Simulation summary

compound; space group; system; functional; remark; result; experiment
Pd3Co5SiGe3; P3m1, no. 156; -; PBEsol; -; volume 12.4 A^3/atom; -
ZrAu2; I4/mmm; -; PBEsol; -; "ρ 14.72 g/cc; mean nearest-neighbour distance 2.883 Å; unit-cell edge length a 3.541 Å; c-axis length 8.731 Å; average nearest-neighbor distance at the 10-coordinate Au site 2.897 Å"; a = 3.53 Å (MoSi2 type)
ordered In0.5Ga0.25Al0.25Sb; Pmm2, no. 25; -; PET-MAD-S 1.6+D3(BJ) (machine-learned potential); -; formation energy -0.20 eV/atom; -
face-centered cubic Ag; -; -; PBEsol; -; volume 16.6 A^3/atom; volume = 17.05 Å³/atom (293 K, diffraction)
GeS; F-43m, no. 216; -; PET-MAD-S 1.6 (machine-learned potential); -; volume 28.0 A^3/atom; GeS (Pnma): volume = 20.48 Å³/atom (diffraction)
CdGeO3; R-3c, no. 167; -; WC; -; CBM effective mass 0.18 m₀; -
HgPb2S2Te; P3m1, no. 156; -; PBE; -; "stiffness matrix element C44 10.21 GPa; Poisson's ratio (Voigt–Reuss–Hill average) 0.390; longitudinal sound speed in the polycrystalline material 2.102 km s⁻¹; polycrystalline shear wave velocity 0.893 km s⁻¹; Debye temperature from elastic constants 93.18 K"; -
NaCl-type SrSe; -; uniaxially strained by +2.4% along [001]; GW (G₀W₀@PBE); -; calculated direct band gap 4.116 eV; unstrained SrSe (NaCl structure, Fm-3m): smallest direct gap = 4.47 eV (2 K, at X)
simple cubic Sn; -; -; revPBE+SOC; -; "electronic density of states near the Fermi level (within about 0.2 eV) 0.557 states/eV per atom; ⟨vF⟩ 13.07 10⁵ m/s"; -
VSnTe4; P2/m; -; LDA; -; "electronic density of states near the Fermi level (within about 0.4 eV) 0.806 states/eV per atom; maximum spin magnetic moment on a single atom 0.000 Bohr magnetons"; -
Ga4AlP5; I-4m2; -; PBE; -; CBM effective mass 0.36 m₀; -
FeB-type TiSi; Pnma; -; LDA; -; volume 14.2 A^3/atom; -
VSnS3Se; P3m1; -; PBE; -; "electronic density of states near the Fermi level (within about 0.2 eV) 0.395 states/eV per atom; spin polarization near EF 75.31 %; maximum spin magnetic moment on a single atom 1.161 Bohr magnetons"; -
Cs3KAg2Sb2; Pm; -1.5% biaxial strain in the (001) plane; PBE; -; "unit-cell edge length a 6.827 Å; cell length b 6.696 Å; c-axis length 7.567 Å; ρ 4.490 g/cc; mean nearest-neighbour distance 3.288 Å; shortest Cs–neighbor distance in the first coordination shell 3.822 Å"; -
FeAuOS; R3m, no. 160; biaxially strained by -1.2% in the (0001) plane; rev-vdW-DF2; -; "unit-cell edge length a 2.830 Å; c-axis length 25.18 Å; ρ 8.581 g/cc; mean nearest-neighbour distance 2.225 Å; shortest Fe–neighbor distance in the first coordination shell 1.916 Å; longest Fe–neighbour distance in the first coordination sphere 1.916 Å"; -
PtSnS4; -; two-dimensional structure, +2% uniaxial strain along the shortest lattice vector; LDA; -; hole effective mass (harmonic mean over directions) 0.479 m₀; -
ordered Sc0.25Ga0.25In0.5N; P-42m, no. 111; -; PBE; -; calculated direct band gap 1.312 eV; -
InBi; P4/nmm; +2.4% uniaxial strain along [001], other dimensions held; r2SCAN+D3(BJ); -; electronic density of states near the Fermi level (within about 0.2 eV) 0.251 states/eV per atom; -
Sb; Pm-3m; at 1.5 GPa; rSCAN; doubtful: the k-mesh, or the interpolation on it, may be too coarse; volume 28.9 A^3/atom; Sb (Pm-3m) at ambient pressure: volume = 31.55 Å³/atom (diffraction)
AlBiO3; R3m, no. 160; biaxially strained by +3% in the (0001) plane; r²SCAN; -; "hole effective mass (harmonic mean over directions) 1.400 m₀; strain energy 22.06 meV/atom; mean biaxial stress (tension positive) 10.35 GPa"; -
TlCl; Cmcm, no. 63; -; PBE; doubtful; CBM effective mass 0.29 m₀; TlCl (Pm-3m): electron mass = 0.56 m_e (polaron mass, low temperature, cyclotron resonance)
ZnSiN2; R3m, no. 160; biaxially strained by -2% in the (0001) plane; PBE; -; "unit-cell edge length a 3.024 Å; c-axis length 15.84 Å; ρ 4.824 g/cc; mean nearest-neighbour distance 1.777 Å; shortest Zn–neighbor distance in the first coordination shell 1.940 Å; longest Zn–neighbour distance in the first coordination sphere 2.123 Å"; -
ZnSn2CuO4; P4mm, no. 99; 6 GPa; r2SCAN+rVV10; -; volume 12.8 A^3/atom; -
Mn3Cs2N2Se; P6/mmm, no. 191; -; MACE-MPA-0 (machine-learned potential); not the ground state; formation energy 0.09 eV/atom; -
zinc-blende Si0.5Ge0.5; F-43m, no. 216; -; r2SCAN+rVV10; -; energy per atom referenced to the Imm2 structure 4.04 meV/atom; -
MoPN3; Amm2; -; LDA; -; volume 13.1 A^3/atom; -
ordered InTe0.125S0.375Se0.5; P3m1, no. 156; uniaxially strained by -2% along [1-100]; SevenNet-0+D3(BJ) (machine-learned potential); -; volume 28.7 A^3/atom; -
rock-salt AgCl; -; +1.6% uniaxial deformation along [001], cell otherwise fixed; PBE; -; static dielectric constant ε0 17.4; unstrained AgCl (rock salt (B1), Fm-3m): static permittivity = 12.3 (at 1 MHz)
Co3RuGe2Si2; Cm, no. 8; (001) plane strained biaxially by -3%, remaining dimensions unchanged; optB86b-vdW; -; electronic density of states near the Fermi level (within about 0.2 eV) 0.532 states/eV per atom; -
Pb2HfZrO6; P4mm; +1.6% biaxial strain in the (110) plane; r²SCAN; -; volume 14.7 A^3/atom; -
ordered Ge0.125Si0.875; R3m, no. 160; -; GFN1-xTB (tight binding); -; CBM effective mass 0.34 m₀; -
TaNbSi2C4; P3m1; P3m1 order with 10% unlike pairs; LDA; doubtful: it includes the strain energy of another functional's geometry; energy relative to the P3m1 ordering with 40% unlike pairs -90.17 meV/atom; -